First-principles data

AlCuCl4 (space group No. 112), sheared by +3% between the [001] and [110] axes; r2SCAN; calculated band gap 3.11 eV [observed: unstrained AlCuCl4 (P-42c): optical gap 4.39 eV (powder, diffuse reflectance)]
SnAlNiMn (space group No. 216); r2SCAN; calculated band gap 0.00 eV
Ge3Si (space group P3m1); HSE06; calculated band gap 0.81 eV
ZnCd3Te2Se2 (space group No. 35), uniaxial strain ε = +1.5% along [010]; GLLB-SC; calculated band gap 1.33 eV
Si3Ge2Sn (space group Imm2), -1.6% uniaxial strain along [100]; LDA; calculated band gap 0.25 eV
CrMoC2Te2 (space group No. 10); LDA; calculated band gap 0.00 eV
C15 ZrZn2 (space group Fd-3m); PBE; calculated band gap 0.00 eV [observed: band gap 0 eV (a metal, no gap)]
SnZrTe4 (space group No. 156), (0001) in-plane biaxial strain of -1.6%; PBE+D3(BJ); calculated band gap 0.00 eV